Simulation summary

ZrSnO4 in Cmmm, at 4 GPa by optB88-vdW (remark: without LO-TO splitting) → top optical phonon 764 cm⁻¹
Ga1 N2 Sc1 in C2/m by GGA-PBEsol → lowest optical phonon at the zone centre (negative if imaginary) 116.1 cm⁻¹
Ba2 In2 Sr1 in P-3m1 by GGA-PBEsol → density of states within about 0.2 eV of the Fermi level 0.761 states/eV per atom, shear modulus (Hill average) 7.83 GPa, Young's modulus (Hill average) 20.56 GPa, elastic constant C11 28.58 GPa, elastic constant C12 18.29 GPa, elastic constant C13 8.23 GPa
Ge2 Sc1 in Cmcm by HSEsol → theoretical band gap 0.00 eV [experiment: band gap = 0 eV (a metal, no gap)]
Ga2 In1 Si1 in Pmmm by GGA-PBEsol (remark: doubtful: the k-mesh, or the interpolation on it, may be too coarse) → density of states within about 0.2 eV of the Fermi level 0.417 states/eV per atom, mean Fermi velocity 9.608 10⁵ m/s
Ag1 Au6 Pd1 in Cmmm by HSE → volume 17.2 Å³ per atom
Cu1 Ge1 P3 Si1 in Cm by optB88-vdW → volume 19.3 Å³ per atom
B1 Ga1 P2 in P-4m2, uniaxial strain ∥ [100]: -0.8% by HSE → theoretical band gap 1.09 eV